## GeO2 [Pna2_1, orthorhombic]
r2SCAN results
Debye characteristic temperature from elastic data: 308.3 K
experiment: GeO2 (tetragonal, P42/mnm): Debye temperature 870 K

## Cd2AgSc [Fm-3m, cubic], lattice parameters set to ScAgZn2 values
HSE03 results
remark: without LO-TO splitting
highest phonon wavenumber at q = 0 (without LO–TO splitting): 273 cm^-1

## Al4CuCo [R-3m, rhombohedral], lattice parameters set to PtCuAl4 values
revTPSS results
electronic density of states near the Fermi level (within about 0.2 eV): 0.505 states/eV per atom

## HfInPd2 [P4/mmm, tetragonal]
PBEsol results
electronic density of states near the Fermi level (within about 0.2 eV): 0.518 states/eV per atom
avg. Fermi velocity vF: 4.228 10⁵ m/s

## Ti2MoAl5 [Pmmm]
HSE06 results
formation enthalpy: -0.39 eV per atom

## BaLi2Te2 [I4/mmm, tetragonal]
PBEsol results
cell volume per atom: 27.5 Å3/atom

## zinc-blende ZnS, -0.8% biaxial strain parallel to (110)
GW (G0W0@r2SCAN) results
calculated Eg: 3.61 eV
experiment: unstrained ZnS (zincblende, F-43m): band gap 3.7 eV (300 K)

## Pd2B [C2/m, monoclinic]
r2SCAN results
cell volume per atom: 12.0 Å3/atom
experiment: Pd2B (Pnnm): volume 12.47 Å³/atom (diffraction)

## gupeiite (Fe3Si), -2.4% strain along the [001] axis, no transverse cell relaxation
HSE06 results
calculated Eg: 0.00 eV
experiment: unstrained Fe3Si (Fm-3m): band gap 0 eV (metallic, no gap)

## AuHg2InTe4 [I-42m]
vdW-DF2 results
calculated Eg: 0.00 eV

## Zr2N [Pnnm, orthorhombic]
HSE06 results
remark: doubtful: it includes the strain energy of another functional's geometry
formation enthalpy: -1.35 eV per atom

## ordered Al0.5Ga0.5N [R3m, rhombohedral], +1.6% biaxial strain parallel to (0001)
r2SCAN results
remark: without LO-TO splitting
highest phonon wavenumber at q = 0 (without LO–TO splitting): 788 cm^-1

## Rb2MnF4 [I4/mmm]
HISS results
calculated Eg: 5.93 eV

## Au3Li [Pm-3m], on the lattice of Au3Cu
HSE06 results
remark: without LO-TO splitting
highest phonon wavenumber at q = 0 (without LO–TO splitting): 287 cm^-1

## Ir3Si [I4/mcm, tetragonal]
MS1 results
cell volume per atom: 13.4 Å3/atom

## Au5In [P-62m]
MS-B86bl results
electronic density of states near the Fermi level (within about 0.2 eV): 0.286 states/eV per atom

## Ta3B4 [Immm, orthorhombic]
LDA results
electronic density of states near the Fermi level (within about 0.2 eV): 0.269 states/eV per atom

## Be2SiCN4 [I2_12_12_1, orthorhombic]
PET-MAD-S 1.6 (machine-learned potential) results
formation enthalpy: -0.80 eV per atom

## PbSn2Ca3Te6 [C2/m, monoclinic]
DD-r2SCANH+SOC results
calculated smallest direct gap: 0.197 eV

## Cs2Pb2BrCl5 [Cm]
G0W0+BSE results
binding energy of the first direct exciton: 0.840 eV
excitation energy of the lowest-lying bright excitonic state: 4.489 eV
n_BSE(589 nm): 1.941

## Ti3WRu4 [P4/mmm]
r2SCAN results
ρ: 10.50 g/cc
mean distance to the closest neighbouring atom: 2.645 angstrom
a-axis length: 3.038 angstrom
lattice constant c: 12.54 angstrom
mean distance d_avg of the 8 nearest atoms from the W site: 2.729 angstrom

## V2SSeTe2 [P3m1]
HSE06 results
remark: doubtful: it includes the strain energy of another functional's geometry
formation enthalpy: -0.79 eV per atom

## CuNiLaCa [Amm2, orthorhombic]
PBEsol results
electronic density of states near the Fermi level (within about 0.2 eV): 0.742 states/eV per atom
avg. Fermi velocity vF: 3.501 10⁵ m/s

## RuAl2 [Fddd]
r2SCAN+SOC results
cell volume per atom: 13.7 Å3/atom

## ordered Mg1.5Zn0.5CuO3 [Pm, monoclinic]
LDA results
electronic density of states near the Fermi level (within about 0.4 eV): 0.167 states/eV per atom

## PtRu3Mo2W2 [Cmm2, orthorhombic]
optB88-vdW results
electronic density of states near the Fermi level (within about 0.2 eV): 0.964 states/eV per atom

## MnCu2SiSe4 [I-42m, tetragonal], lattice parameters set to Cu2CdSiSe4 values
r2SCAN results
remark: without LO-TO splitting
highest phonon wavenumber at q = 0 (without LO–TO splitting): 385 cm^-1

## AlB3NAs3 [Pm]
r2SCAN results
electronic density of states near the Fermi level (within about 0.2 eV): 0.211 states/eV per atom

## Mo3W5 [I-4m2]
r2SCAN+SOC results
cell volume per atom: 15.8 Å3/atom

## TaScP2 [R-3m, rhombohedral], lattice parameters set to ScZrP2 values
r2SCAN results
calculated Eg: 0.00 eV

## PdSrF6 [R-3m, rhombohedral]
PBEsol results
cell volume per atom: 13.1 Å3/atom

## In2Ru2LaB [P4/mmm, tetragonal]
PBEsol results
stiffness matrix element C33: 215.7 GPa
stiffness matrix element C44: 72.54 GPa
unscreened plasma energy averaged over polarisation directions: 2.629 eV
ωp (basal plane): 2.388 eV
intraband plasma frequency ωp (E ∥ c): 3.056 eV
orientation-averaged ρλ product: 29.68 10⁻¹⁶ Ω m²